Simulation summary

Calculations on the (110) surface of Sc3In2N5 (space group C2/m) (9.1 Å film) with WC (remark: doubtful: it includes the strain energy of another functional's geometry) yield a surface energy of 2.40 J/m^2.

Calculations on Pb$_4$TeS$_3$ (space group Pm$\bar{3}$m, No. 221) with rev-vdW-DF2 (remark: doubtful: the cell and its end members may not have kept one structure) yield an enthalpy of mixing ΔH$_{mix}$ from the Fm$\bar{3}$m end members PbS and PbTe of 72.04 meV per atom.

With vdW-DF2, we obtain for 2H-tungsten(IV) telluride a hole effective mass (harmonic mean over directions) of 1.186 m_0.

With MACE-MPA-0 (machine-learned potential), we obtain for HfTaC$_2$ (space group R$\bar{3}$m, No. 166) an average volume per atom of 11.7 Å3/atom.

Calculations on In$_4$NP$_2$As (space group R3m, No. 160) with DFT-PBE yield a formation energy from the elements of -0.02 eV atom⁻¹.

Calculations on the neutral tungsten vacancy in tetragonal tungstic oxide (space group P4/nmm, No. 129) (O-rich environment, 32 atoms per supercell) with DFT-r2SCAN (remark: doubtful) yield a formation energy of 9.48 eV.

Calculations on the (11-20) surface of Na2PdC2 (space group P-3m1) (6.7 Å film) with DFT (LDA) (remark: doubtful: it includes the strain energy of another functional's geometry) yield a surface energy of 0.52 J/m^2.

Calculations on phosphorus replacing sulfur in CsLi$_3$S$_2$ (space group P$\bar{3}$m1, No. 164) (1 in every 12 substituted) with DFT-PBEsol (remark: doubtful: it includes the strain energy of another functional's geometry) yield a substitutional energy of 3.49 eV.

With MACE-MPA-0 (machine-learned potential), we obtain for RbZrFeAs$_2$ (space group I$\bar{4}$m2, No. 119) (remark: doubtful: it relaxed to a cell whose proportions differ from the given one's by over 8%) a c$_{44}$ of 12.67 GPa.

Calculations on an atomically thin sheet of GeSb$_2$Te$_4$ (GST-124) (space group R3m, No. 160) (layer count 1) with LAK (remark: doubtful) yield an ionisation energy of 4.54 eV.

With DFT (LDA), we obtain for Hf2CSn MAX phase (space group P63/mmc) (remark: doubtful) an electronic density of states near the Fermi level (within about 0.4 eV) of 0.309 states/eV per atom.

With DFT-PBE, we obtain for the (0 1 0) surface plane of Ag$_2$O$_3$ (silver sesquioxide) (space group Fdd2, No. 43) (slab thickness = 12.8 Å) an electron affinity χ of 6.66 eV.

Calculations on strontium replacing rubidium in cubic perovskite rubidium magnesium trifluoride (space group Pm$\bar{3}$m, No. 221) (dopant: Sr, 25%) with PBEsol+D3 (remark: doubtful) yield a total spin moment per cell of 0.343 μ_B and a maximum local spin moment of 0.037 μ_B.

Calculations on BaMg$_2$ (space group P6$_3$/mmc, No. 194) with SevenNet-0 (machine-learned potential) yield an average volume per atom of 33.6 Å3/atom. In the lab, it shows a volume of 34.04 Å³/atom (293 K, diffraction).

Calculations on the (0 0 1) surface plane of rock-salt magnesium monoxide (slab thickness = 17.0 Å) with HSEsol yield an ionisation energy of 6.46 eV. Experimentally, MgO (Fm-3m) has an ionisation energy of 6.7 eV (MIES).

With rev-vdW-DF2, we obtain for rucklidgeite (PbBi2Te4) (space group R-3m) a lattice constant a of 4.469 Å and a unit-cell edge length c of 42.15 Å. Experimentally, it has a = 4.438, c = 41.775 Å (powder X-ray diffraction).

Calculations on Sn substituting for As (site 3 of 6) in InGa5As6 (space group Pm) (4.17% Sn) with DFT-PBEsol yield a lattice constant a of 7.056 Å, a cell parameter along the b axis of 4.034 Å, a unit-cell edge length c of 10.00 Å, a ⟨d$_{NN}$⟩ (dopant site, 4-fold coordination) of 2.623 Å and a volume change per atom of 0.847 %.

Calculations on the (0 1 0) surface plane of BaSeS (space group Cc, No. 9) (slab thickness = 4.9 Å) with DFT-PBE yield an ionisation energy of 5.25 eV.

With HSE06@PBE, we obtain for the (010) surface of Cd3SSeTe (space group Imm2) (6.6 Å film) a computed band gap of 1.91 eV.

Calculations on Y$_3$NbO$_7$ (space group Cmcm, No. 63) with SevenNet-0+D3(BJ) (machine-learned potential) yield a B$_0$ of 140 GPa.

Calculations on the neutral nitrogen vacancy in Ge$_2$SiN$_4$ (space group I$\bar{4}$2d, No. 122) (28-atom cell, chemical potentials of the pure elements) with PBE+D3(BJ) yield a formation energy of 3.26 eV.

With MEAM (force field), we obtain for Fe$_4$CoNi$_2$ (space group R$\bar{3}$m, No. 166) an average volume per atom of 11.6 Å3/atom.

With DFT-PBE, we obtain for a film with its surfaces parallel to the (11$\bar{2}$0) planes of AlN (aluminium nitride) (roughly 11 Å in thickness, outermost Al sites occupied by Sc) a mean NN distance of 1.920 Å, a thickness t measured between outermost atomic centres of 9.778 Å and a substituent–host NN distance in the slab of 2.035 Å.

Calculations on a neutral S-on-P antisite (site 2 of 2) in SnPS3 (space group Pc) (40-atom cell) with DFT-PBE yield a total spin moment per cell of 1 μ_B and a maximum local spin moment of 0.350 μ_B.

Calculations on the neutral oxygen vacancy (next to 2 Sb) in Ba$_2$AlSbO$_6$ (space group P4/mmm, No. 123) (30-atom cell, chemical potentials of the pure elements) with DFT (LDA) (remark: doubtful: it includes the strain energy of another functional's geometry) yield a formation energy of 3.95 eV.

With DFT-PBEsol, we obtain for a neutral F vacancy (site 3 of 3) in Mg3ZnF8 (space group Cmmm) (24-atom cell) a mean outward NN displacement Δr around the defect of 0.027 Å and a displacement d$_{max}$ of the most displaced host atom of 0.035 Å.

With r2SCAN+D3(BJ), we obtain for the (11$\bar{2}$0) surface plane of In$_2$GaAs$_3$ (space group P3m1, No. 156) (slab thickness = 6.4 Å) an electron affinity χ of 4.46 eV.

Calculations on phosphorus replacing tellurium (next to 3 Ge and 3 Sb) in Ge$_2$SbGaTe$_5$ (space group P3m1, No. 156) (dopant: P, 20%) with rev-vdW-DF2 yield a lattice constant a of 4.051 Å, a unit-cell edge length c of 16.52 Å, a ⟨d$_{NN}$⟩ (dopant site, 6-fold coordination) of 2.766 Å and a volume change per atom of -8.109 %.

With DFT-PBE, we obtain for tetragonal RuHfSr<sub>2</sub>O<sub>6</sub> (space group #87) an electronic density of states near the Fermi level (within about 0.4 eV) of 0.280 states/eV per atom, a spin polarisation near the Fermi level of -69.13 % and a maximum local spin moment of 1.393 μ_B.

Calculations on the (0 1 0) surface plane of Al$_2$InGa$_3$Sb$_6$ (space group Cm, No. 8) (slab thickness = 13.1 Å) with HSE03 yield an ionisation energy of 4.88 eV.

Calculations on NaAgAu$_2$F$_8$ (space group I422, No. 97) with DFT-PBEsol yield an average volume per atom of 14.3 Å3/atom.

With DFT-PBE, we obtain for MgCdGe$_2$P$_4$ (space group I$\bar{4}$, No. 82) an average volume per atom of 22.8 Å3/atom.